DFT results

| compound | space group | case | functional | remark | volume [Å³/atom] | experiment |
|---|---|---|---|---|---|---|
| CoNi2As3 | Cmc21 | - | DFT (PBE) | - | 14.2 | - |
| Li2O | Fm-3m | +1.2% biaxial strain in the (001) plane | r2SCAN+D3(BJ) | - | 8.2 | unstrained Li2O (Fm-3m): volume 8.23 Å³/atom (diffraction) |
| SnCdSb2 | P3m1, #156 | [0001] axis strained uniaxially by +2% | vdW-DF-C09 | - | 35.4 | - |
| Co2Tm5As | Amm2, #38 | - | DFT (PBE) | - | 22.1 | - |
| ordered CuIn0.5Al0.5O2 | P-3m1, #164 | - | DFT (PBEsol) | - | 11.7 | - |
| β-PbCsI3 | - | (001)-plane biaxial strain: -1.5% | vdW-DF2 | - | 51.4 | unstrained PbCsI3 (Pnma): volume 47.46 Å³/atom (295 K, diffraction) |
| CdSnO3 | C2/m | -1% biaxial strain in the (010) plane | DFT (PBEsol) | - | 13.8 | - |
| ordered Ga0.5Al0.5As0.875Sb0.125 | Pm, #6 | [001] axis strained uniaxially by -2% | GFN1-xTB (tight binding) | - | 23.2 | - |
| Nb2Ta2HfC5 | Cm, #8 | (001)-plane biaxial strain: +0.8% | DFT (PBEsol) | - | 11.3 | - |
| BaTiO3 | Amm2 | -0.8% uniaxial strain along [100] | rigid-ion Morse (force field) | doubtful | 12.8 | unstrained BaTiO3 (Amm2): volume 12.85 Å³/atom (diffraction) |
| ordered TiTa1.5Nb1.5C2 | P3m1, #156 | [0001] axis strained uniaxially by -1.5% | PET-OMat-S (machine-learned potential) | - | 13.8 | - |
| Al4CuRh | Cmmm, #65 | at a pressure of 15 GPa | DFT (r2SCAN) | - | 14.8 | - |
| PbZnS2 | P4mm, #99 | - | optB88-vdW | - | 24.1 | - |
| Ga2InNi6Mn3 | P-3m1, #164 | - | DFT (PBE) | - | 12.8 | - |
| AlScIn2O6 | P-6m2, #187 | - | DFT (PBEsol) | - | 11.8 | - |
| SnO2 | P42/nmc, #137 | - | DFT (PBE) | - | 12.1 | SnO2 (P42/mnm): volume 11.92 Å³/atom (diffraction) |